Calculated properties

Compound	Symmetry	Case	Method	Mean atomic volume [Å3/atom]	experiment
RbCrTeO6	P312	at 15 GPa	GGA-PBEsol	12	-
InGaAlTe3	Cm	+1.6% biaxial strain in the (001) plane	r2SCAN+D3(BJ)	33	-
NaFeF3	Cmcm	+1% uniaxial strain along [010]	DFT-LDA	11	unstrained NaFeF3 (Cmcm): volume = 11.95 Å³/atom (300 K, diffraction)
C10H10Ru	Pnma	-	rVV10	9	volume = 9.71 Å³/atom (292 K, diffraction)
MgTiO3	R-3c	-	r²SCAN	10	MgTiO3 (R-3): volume = 10.25 Å³/atom (diffraction)
SrPdCuZn	R3m	-	HSE	22	-
body-centered cubic Nb	-	-	GFN1-xTB (tight binding)	19	volume = 18.56 Å³/atom (diffraction)
Mg2CdS2Te	Cmc21	+3% biaxial strain in the (001) plane	r²SCAN	27	-